First-principles data

Compound, Symmetry, Case, experiment, Method, Remark, Ionization energy [eV]
Pb4CdSTe4, No. 160, "(11-20) slab, 6.6 Å thick film", -, SCAN, -, 4.7
zinc-blende GaN, F-43m, "(110) surface, 9.5 Å film", GaN (P63mc): ionisation energy = 7.5 eV (p-type; sum of electron affinity and band gap), DFT (PBEsol), -, 5.8
aluminum nitride (AlN), -, "V_N^{0} defect in a sheet, 32-atom simulation cell", -, optB88-vdW, -, 2.9
rubidium hexafluorostannate (Rb2SnF6), No. 164, "(10-10) slab, 10.7 Å thick film", -, DFT (PBEsol), -, 7.2
SnS2, Fd-3m, "(001) surface, 5.3 Å film", "SnS2 (2H polytype, hexagonal layered, P-3m1): ionisation energy = 6.44 eV (single crystal, (001) face, 300 K, XPS valence band and secondary electron cut-off)", PBE0@PBE, -, 7.0
InAlN2, No. 122, "(110) slab, 6.7 Å thick film", -, PBE0@PBE, -, 6.4
GaInO3, No. 148, "(0001) slab, 4.7 Å thick film", -, PBE+D4, -, 5.3
W3MoS8, No. 8, "free-standing 2D crystal, 1-layer-thick film", -, DFT (LDA), -, 6.0
β-gallium telluride, -, "free-standing 2D crystal, 1-layer-thick film", GaTe (C2/m): ionisation energy = 4.95 eV, DFT (LDA), -, 5.5
CdHgTe2, No. 156, "(11-20) slab, 7.0 Å thick film", -, DFT (PBE), -, 5.3
rutile tin dioxide, -, "(100) slab, 7.2 Å thick film", SnO2 (P42/mnm): ionisation energy = 7.9 eV, DFT (r2SCAN), -, 8.3
InGa2N3, No. 36, "(100) slab, 15.0 Å thick film", -, DFT (PBE), -, 6.0
lanthanum tantalate (LaTaO4), No. 13, "(010) slab, 5.7 Å thick film", -, vdW-DF-C09, -, 6.7
In2GaSe3, No. 1, "free-standing 2D crystal, 2L", -, HSE06@PBE, -, 6.0
tin diselenide (SnSe2), -, free-standing 2D crystal, -, DFT (PBEsol), -, 6.0
W2MoS5Se, -, "S_W^{0} defect (next to 5 S and 1 Se) in a sheet, 27-atom simulation cell", -, DFT (PBE), doubtful, 5.2